According to GGA-PBEsol, In8PAs7 [I-42m] ((110) in-plane biaxial strain of +0.75%) has a lattice constant a of 6.071 Å, a lattice constant c of 24.40 Å, a density of 5.444 g/cm³, a mean distance to the nearest neighbour of 2.617 Å, a shortest distance from As to its first shell of neighbours of 2.635 Å and a longest distance from As to its first shell of neighbours of 2.652 Å.
According to GGA-PBEsol, tetragonal lanthanum oxide chloride [P4/nmm] ((001) in-plane biaxial strain of -3%) has a theoretical smallest direct gap of 3.766 eV.
According to GGA-PBEsol, VSr2LuO6 [P4/mmm] has a density of states within about 0.2 eV of the Fermi level of 0.171 states/eV per atom.
According to GW (G0W0@PBE), GaP [R-3m] (-0.75% biaxial strain in the (0001) plane) has a theoretical smallest direct gap of 1.877 eV. Experimentally, unstrained GaP (F-43m) has a smallest direct gap of 2.9 eV (extrapolated to 0 K, photoconductivity).
At the MS2 level, gamma-trigermanium tetranitride [Fd-3m] (remark: doubtful: it includes the strain energy of another functional's geometry) shows an energy of formation of -0.1 eV/atom. When Ge3N4 (phase not stated) is measured, the formation enthalpy is -68.2 kJ/mol (298 K).
According to GGA-PBE, NiCoPBr [P3m1] has a net moment of 0.5 μB/atom.
According to GGA-PBE, HfSi2 (hafnium disilicide) [P6_422] has a volume of 16 Å³/atom. As measured, HfSi2 (Cmcm) has a volume of 16.23 Å³/atom (diffraction).
At the MACE-MPA-0+D3(BJ) (machine-learned potential) level, Ti2SrCaO6 [Fm-3m] (remark: without LO-TO splitting) shows a top optical phonon of 868 cm-1.
At the PBE0@PBE level, In3P2As [Cc] shows a theoretical band gap of 1.6 eV.
According to WC, Pb2GeSi [C2/m] (remark: doubtful: it includes the strain energy of another functional's geometry) has an energy of formation of 0.3 eV/atom.
According to DFT-LDA, PbSnO3 (lead metastannate) [P4mm] has an energy of formation of -1.7 eV/atom.
According to DFT-LDA, Ge4SSe3 [Pm] ((001) in-plane biaxial strain of -1%) has a mean electron mass of 0.19 m_e.
At the GGA-PBE level, Pd2SrAs2 [I4/mmm] shows a density of states within about 0.2 eV of the Fermi level of 0.406 states/eV per atom.
According to HSEsol, MnK6Te4 [P6_3mc] (FM) has a theoretical band gap of 2.3 eV.
According to GGA-PBEsol, LaLuO3 (lanthanum lutetium oxide) [P3m1] (under uniaxial strain of -1% in the [0001] direction) has an energy relative to the unstrained cell of 0.599 meV/atom and a uniaxial stress, positive in tension of -1.124 GPa.
According to PBE+U, Cr4Y2Ca6O15 [C2] has an energy of formation of -2.9 eV/atom.
At the r²SCAN level, Al2Ga4PAs5 [Cm] shows a mean electron mass of 0.14 m_e.
According to PET-OMAD-S (machine-learned potential), MoWN2 [Pmm2] ((001) in-plane biaxial strain of +2%) has a lowest optical phonon at the zone centre (negative if imaginary) of 129.7 cm⁻¹.
According to GGA-PBEsol, ScMn6Sn3Si3 [P-6m2] (-1.2% biaxial strain in the (0001) plane) has a density of states within about 0.4 eV of the Fermi level of 0.636 states/eV per atom, a spin polarisation near the Fermi level of 12.82 %, a largest spin moment on one atom of 2.025 μB, an energy relative to the unstrained cell of 4.559 meV/atom and a mean in-plane stress, positive in tension of -3.953 GPa.
According to r2SCAN+D3(BJ), Bi2O3 (bismuth sesquioxide) [Fd-3m] ((111) in-plane biaxial strain of -0.5%) has a lattice constant a of 11.16 Å, a density of 8.908 g/cm³, a mean distance to the nearest neighbour of 2.117 Å, a shortest distance from O to its first shell of neighbours of 2.117 Å, a longest distance from O to its first shell of neighbours of 2.118 Å and a strain normal to the (111) plane of 0.334 %. When unstrained Bi2O3 (bismite, P21/c) is measured, the density is 9200 kg/m³ (298 K).
According to AM05, K2SrNiN6O12 [Fm-3] has a largest spin moment on one atom of 1.383 μB.
According to PBE0, Sn2SeTe [Amm2] ((001) in-plane biaxial strain of -1.5%) has a theoretical band gap of 0.6 eV.
According to SevenNet-l3i5 (machine-learned potential), PbCdPt [P-43m] has a volume of 25 Å³/atom.
According to PET-OMat-S (machine-learned potential), Mn2PCl [P3m1] (remark: not the ground state) has a shear modulus (Hill average) of 38.03 GPa, a Young's modulus (Hill average) of 94.25 GPa, an elastic constant C11 of 96.69 GPa, an elastic constant C12 of 12.31 GPa, an elastic constant C13 of 26.53 GPa and an elastic constant C33 of 293.1 GPa.